According to Boltzmann equation in r²SCAN, hexagonal BaIn2P2 (P63/mmc) (temperature: 300) has a mean lattice thermal conductivity at 300 K by the Boltzmann equation in r2SCAN of 6.52 W/(m K) and a share of the lattice thermal conductivity that is tunnelling between modes at 300 K by the Boltzmann equation in r2SCAN of 1 %.
At the DFT (r2SCAN) level, CsAlF4 (P-62m) shows a formation energy of -3.65 eV per atom.
According to PBEsol, for the best-conducting or the mean polarisation, cubic MgHfRh2 (Fm-3m) (wavelength: 633, thickness: 10) (remark: above a zero of ε1 at 2.07 eV that is too damped to count) has an energy of the lowest plasmon for the best-conducting or the mean polarisation of 15.46 eV.
According to DFT (r2SCAN), orthorhombic LiNiAs (Pnma) has a volume of 14.7 Å³ per atom.
According to at 0 K, r²SCAN, orthorhombic silver pertechnetate (Pmn21) has a largest clamped Pockels coefficient r of 5.41 pm/V, a clamped n³r in the best direction of 52.8 pm/V and a largest clamped n³r over the permittivity along the field of 8.37 pm/V.
At the the learned potential PET-MAD, at its own relaxed structure and not DFT's level, monoclinic CaRh2SnO6 (C2/m) shows a volume in a learned potential, at its own relaxed structure of 13.30 Å³ per atom, a formation energy in a learned potential, at its own relaxed structures of -1.682 eV per atom and an energy above rivals in a learned potential, at its own relaxed structures of 41 meV per atom.
At the hybrid DFT (HSE06) level, rhombohedral KGe2SbTe4 (R-3m) shows a computed band gap of 1.13 eV.
At the DFT (r2SCAN) level, trigonal Na6Ga19N18 (P3m1) shows a magnetic moment of 0.00 μB per atom.
At the DFT (r2SCAN) level, SrCuSi (P-6m2) shows a magnetic moment of 0.00 μB per atom.
According to DFT (r2SCAN), tetragonal LiCu2VO4 (P-42m) (temperature: 900, carriers: electrons, doping: 19) has a share of polar phonons in the pure crystal's scattering of electrons at 900 K of 82 %, an electrons' deformation potential of 1.5 eV, an electronic permittivity, as AMSET was given it of 7.8, a static permittivity, as AMSET was given it of 11.5, a polar phonon's effective energy of 48 meV and a longitudinal modulus, as AMSET was given it of 126 GPa.
According to r²SCAN+rVV10, cubic PdP4S3 (I-43m) has a formation energy of -0.20 eV per atom.
According to r²SCAN+U, triclinic Li3CoO4 (P-1) has a largest atomic moment of 1.50 μB, a magnetisation of 0.00 T and a lead of parallel spins over the best other order of -17 meV per magnetic atom.
According to DFT (r2SCAN), orthorhombic KBa3SnSb (Pmc21) has an electronic permittivity by r2SCAN of 10.79.
According to DFT (r2SCAN), monoclinic UO2(SO3) (P21/m) has a formation energy of -2.35 eV per atom. In the lab, UO2(SO3) (phase not stated) shows a formation enthalpy of -1661 kJ/mol, or -2.4593 eV/atom (298.15 K, solution calorimetry).
According to DFT (r2SCAN), monoclinic Li2CaZrSe4 (C2) has a density of 4.25 g/cm³, an energy above competing phases of 41 meV/atom and a cohesive energy of 4.33 eV/atom.
According to HSE06, on the structure from r²SCAN, KZnH3 (R3m) has an electronic permittivity in HSE06 of 3.01.
According to PBEsol, harmonic, tetragonal LiLaSe2 (I41/amd) (element: Li) has a lowest optical phonon at Γ (negative if imaginary) by PBEsol of 57 cm⁻¹, a highest phonon at Γ without the LO shift by PBEsol of 169 cm⁻¹, a lowest phonon among the waves that double the cell (negative if imaginary) by PBEsol of 32 cm⁻¹, a most imaginary phonon (negative, or 0 if there is none) by PBEsol of 0 cm⁻¹, a top of the phonon spectrum by PBEsol of 252 cm⁻¹ and a mean phonon frequency by PBEsol of 120 cm⁻¹.
According to r²SCAN+rVV10, Ir3Pt4Cu2 (I4/mmm) has a volume of 13.9 Å³ per atom.
According to DFT (r2SCAN), PbPtF8 (C2) has a density of 6.89 g/cm³, an energy above competing phases of 26 meV/atom and a cohesive energy of 3.28 eV/atom.
At the DFT (r2SCAN) level, Ca3Pd2PtP3 (P-62m) shows a formation energy of -1.17 eV per atom.
According to DFT (r2SCAN), monoclinic KNa(NO2)2 (C2/m) has a volume of 15.5 Å³ per atom.
At the r²SCAN+rVV10 level, 4Hb-tantalum disulphide (wavelength: 633, thickness: 10) shows a yellowness b* of 5, a chroma C* of 6, a share of sunlight that a flat surface absorbs of 64 %, a transmittance of daylight through a film 10 nm thick of 65 %, a width of the hyperbolic range of photon energy of 0.42 eV and a contrast of the reflectance between polarisations at 633 nm of 12 points.
According to DFT (r2SCAN), monoclinic Ge2Se3Cl2 (Cm) has a formation energy of -0.58 eV per atom.
According to hybrid DFT (HSE06), monoclinic Cs2SiOS2 (C2/m) has a computed least direct gap of 4.55 eV.
According to anisotropic Eliashberg theory in PBEsol, cubic Mo3Re (Fm-3m) has a superconducting temperature by anisotropic Eliashberg theory of 13.4 K. Measurements on Mo3Re (phase not stated) find a superconducting temperature of 9.8 K.
According to r²SCAN+rVV10, monoclinic La2SnS4 (Cc) has a density of 5.12 g/cm³, an energy above competing phases of 43 meV/atom and a cohesive energy of 5.38 eV/atom.
According to DFT (r2SCAN), rhombohedral calcium zirconium trioxide (R3c) has a highest vibration at Γ, without the longitudinal shift of 769 cm⁻¹, a strongest Raman line between 120 and 400 cm⁻¹ of 217 cm⁻¹, a scattering efficiency of the strongest Raman line between 120 and 400 cm⁻¹ of 68.6 10⁻⁹ per cm and steradian, a scattering efficiency of all the Raman lines between 120 and 400 cm⁻¹, longitudinal ones aside of 246.3 10⁻⁹ per cm and steradian and a share of the strongest Raman line between 120 and 400 cm⁻¹ in the spectrum's area of 16 %.
According to DFT (r2SCAN), Ca2Nb3O6I (P-3c1) has a magnetic moment of 0.00 μB per atom.
At the DFT (r2SCAN) level, tetragonal HoCuAsF (P4/nmm) (remark: 4f moments left out) shows a magnetic moment of 0.00 μB per atom.
At the DFT (r2SCAN) level, tetragonal BaMg2Si2 (I4/mmm) shows a volume of 23.8 Å³ per atom. When it is measured, the volume is 23.98 Å³/atom (diffraction).
At the hybrid DFT (HSE06) level, Ca2PbF6 (Immm) shows a volume of 14.9 Å³ per atom.
According to DFT (r2SCAN), tetragonal tungsten silicide (I4/mmm) has a density of 9.90 g/cm³, a cohesive energy of 6.08 eV/atom and a states at Fermi level of 0.06 per eV per atom. In experiments on it, the density is 9.8 g/cm³.